DFT results

Formula	Space group	System	experimental value	Theory	Result
antiperovskite Mg₃NSb	-	under 15 GPa pressure	-	r2SCAN meta-GGA	length of lattice vector a 4.155 Å; D_calc 4.832 g/cm³; avg. NN distance r_NN 2.249 Å; minimum first-shell distance around N 2.077 Å; maximum first-shell N–neighbour separation r_max 2.077 Å; (V − V_0)/V_0 -12.29 %
Sr₂Ag	Pnnm, orthorhombic	-	-	r2SCAN meta-GGA	length of lattice vector a 7.410 Å; b lattice parameter 7.787 Å; unit-cell parameter c 4.537 Å; D_calc 3.591 g/cm³; avg. NN distance r_NN 3.186 Å; minimum first-shell distance around Ag 3.186 Å
Cs2OsO2F4	C2/m	-	-	r2SCAN meta-GGA	length of lattice vector a 10.68 Å; b lattice parameter 6.365 Å; unit-cell parameter c 4.986 Å; D_calc 5.530 g/cm³; avg. NN distance r_NN 2.158 Å; conventional unit cell angle β 90.46 °
TiGeO₄	I4̄m2, tetragonal	under biaxial strain of -2% in the (001) plane	-	r2SCAN meta-GGA	length of lattice vector a 3.634 Å; unit-cell parameter c 9.859 Å; D_calc 4.706 g/cm³; avg. NN distance r_NN 1.883 Å; minimum first-shell distance around Ti 1.899 Å; maximum first-shell Ti–neighbour separation r_max 2.037 Å
CrAu₄	C2/m, monoclinic	under biaxial strain of +4.5% in the (001) plane	-	DFT (PBEsol)	length of lattice vector a 9.476 Å; b lattice parameter 4.156 Å; unit-cell parameter c 6.536 Å; D_calc 16.41 g/cm³; avg. NN distance r_NN 2.786 Å; minimum first-shell distance around Cr 2.779 Å
BeZn4SeTe4	Imm2	+1% biaxial strain in the (100) plane	-	r2SCAN meta-GGA	length of lattice vector a 4.170 Å; b lattice parameter 4.238 Å; unit-cell parameter c 30.00 Å; D_calc 5.386 g/cm³; avg. NN distance r_NN 2.554 Å; minimum first-shell distance around Zn 2.502 Å
Cs5CuO2Te	P4/mmm	at 0.5 GPa	-	r2SCAN meta-GGA	length of lattice vector a 5.920 Å; unit-cell parameter c 9.478 Å; D_calc 4.438 g/cm³; avg. NN distance r_NN 2.686 Å; minimum first-shell distance around Cs 2.955 Å; maximum first-shell Cs–neighbour separation r_max 2.981 Å
KCuCl₂	I4̄2d, tetragonal	under biaxial strain of -0.75% in the (001) plane	-	r2SCAN meta-GGA	length of lattice vector a 7.063 Å; unit-cell parameter c 7.669 Å; D_calc 3.014 g/cm³; avg. NN distance r_NN 2.519 Å; minimum first-shell distance around Cl 2.325 Å; maximum first-shell Cl–neighbour separation r_max 2.325 Å
Au₄AgIn	C2/m, monoclinic	-	-	r2SCAN meta-GGA	length of lattice vector a 5.001 Å; b lattice parameter 9.040 Å; unit-cell parameter c 4.990 Å; D_calc 15.47 g/cm³; avg. NN distance r_NN 2.909 Å; conventional unit cell angle β 105.9 °
Rb₂NaRhI₄Br₂	C2/m, monoclinic	under 2 GPa pressure	-	r2SCAN meta-GGA	length of lattice vector a 12.96 Å; b lattice parameter 7.617 Å; unit-cell parameter c 6.857 Å; D_calc 4.832 g/cm³; avg. NN distance r_NN 2.767 Å; minimum first-shell distance around Rb 3.320 Å
Li5InO4	P2/m	-	-	HSE06 hybrid DFT	length of lattice vector a 5.212 Å; b lattice parameter 3.232 Å; unit-cell parameter c 5.407 Å; D_calc 3.895 g/cm³; avg. NN distance r_NN 1.943 Å; conventional unit cell angle β 92.14 °
InGa₅Se₅S	Cm, monoclinic	under 3 GPa pressure	-	r2SCAN+D3(BJ)	length of lattice vector a 15.51 Å; b lattice parameter 3.714 Å; unit-cell parameter c 11.52 Å; D_calc 5.369 g/cm³; avg. NN distance r_NN 2.406 Å; minimum first-shell distance around Se 2.423 Å
SnPb₃C₂Ge₂	Pmm2, orthorhombic	under biaxial strain of -1.6% in the (001) plane	-	r2SCAN meta-GGA	length of lattice vector a 3.831 Å; b lattice parameter 4.073 Å; unit-cell parameter c 12.22 Å; D_calc 7.920 g/cm³; avg. NN distance r_NN 2.407 Å; minimum first-shell distance around Sn 2.257 Å
La₃Ni₂Au₂	C2/m, monoclinic	-	-	DFT (PBEsol)	length of lattice vector a 11.06 Å; b lattice parameter 3.923 Å; unit-cell parameter c 7.965 Å; D_calc 9.574 g/cm³; avg. NN distance r_NN 2.698 Å; conventional unit cell angle β 111.3 °
GaAl₇N₈	Cmmm, orthorhombic	under biaxial strain of +2% in the (001) plane	-	r2SCAN meta-GGA	length of lattice vector a 5.857 Å; b lattice parameter 16.57 Å; unit-cell parameter c 2.856 Å; D_calc 4.442 g/cm³; avg. NN distance r_NN 2.038 Å; minimum first-shell distance around Al 2.010 Å
magnesium orthovanadate (Mg₃V₂O₈)	Cmce, orthorhombic	-	a = 6.065, b = 11.442, c = 8.316 Å (orthorhombic, powder XRD, on the paper's own axes), density 3.473 g/cm³ (orthorhombic, calculated from unit cell, X-ray)	r2SCAN meta-GGA	length of lattice vector a 6.031 Å; b lattice parameter 11.44 Å; unit-cell parameter c 8.290 Å; D_calc 3.517 g/cm³; avg. NN distance r_NN 1.788 Å; minimum first-shell distance around V 1.694 Å